First-principles data

[PBEsol+D3] AgGaSeS (I2_12_12_1): formation energy per atom = -0.51 eV/atom
[WC] Na2LiF3 (P-3m1), (10-10) facet, 8.2 Å thin film: ionization energy = 6.41 eV
[PBE+D3] HgZnSeTe (P3m1), (11-20) facet, 4.3 Å thin film (remark: doubtful: it includes the strain energy of another functional's geometry): surface energy = 0.35 J m⁻²
[DFT-LDA] Ga2TeSe (P6_3mc), atomically thin sheet, 2L: theoretical minimum vertical band gap = 0.822 eV [observed: GaTe0.5Se0.5 (alloy, monoclinic, C2/m): band gap = 1.8 eV (nanostructure, photoluminescence)]
[DFT (PBE)] Hf2Ta3C5 (Immm), (010) facet, 9.0 Å thin film (remark: doubtful: it includes the strain energy of another functional's geometry): surface energy = 1.56 J m⁻²
[DFT (PBE)] L12 Pd3Fe (Pm-3m), (111) surface, 8.8 Å film: near-Fermi-level density of states (DOS, window half-width ≈ 0.2 eV) = 0.816 states/eV per atom, spin polarization ratio near the Fermi energy = -47.69 %, largest on-site spin moment = 3.312 Bohr magnetons
[r2SCAN meta-GGA] hafnium silicate (HfSiO4) (P2_1), Si-site Fe (Fe_Si) (site 1 of 2), 1-in-4 replacement: net spin magnetic moment per cell = 4 Bohr magnetons, largest on-site spin moment = 2.879 Bohr magnetons
[SevenNet-0 (machine-learned potential)] Cu2FI (P3m1): V/N = 18.5 Å³ per atom
[DFT (PBEsol)] Ti2SnN3Br (P4/mmm), (110) facet, 4.3 Å thin film: surface energy = 0.04 J m⁻²
[PBE+D3(BJ)] InGaSSe (P-3m1), sheet, 3 layers: E_vac − E_CBM = 4.70 eV
[DFT-LDA] Li2RhGa (F-43m), (110) surface, 8.4 Å film (remark: doubtful: it includes the strain energy of another functional's geometry): surface energy = 1.28 J m⁻²
[DFT (PBEsol)] ReFe3 (P63/mmc), (0001) surface, 6.1 Å film (remark: doubtful: it includes the strain energy of another functional's geometry): surface energy = 3.59 J m⁻²
[DFT (PBE)] germanium nitride (Ge3N4) (I-43d), neutral N vacancy (V_N), supercell size: 28 atoms: largest on-site spin moment = 0.105 Bohr magnetons
[DFT (PBE)] HfWN2 (P-6m2): near-Fermi-level density of states (DOS, window half-width ≈ 0.2 eV) = 0.168 states/eV per atom, average vF = 2.723 10⁵ m/s
[DFT (PBE)] cadmium oxide (CdO) (P4_2/mmc): V/N = 16.7 Å³ per atom [observed: CdO (Fm-3m): volume = 12.95 Å³/atom (diffraction)]
[revPBE] Hf3TiN4 (P-1), Hf-site vanadium (site 2 of 2), in-plane biaxial strain of +1.5%, (010) orientation (pseudocubic {110}), 1-in-12 substitution (remark: doubtful: it includes the strain energy of another functional's geometry): substitution energy = 1.54 eV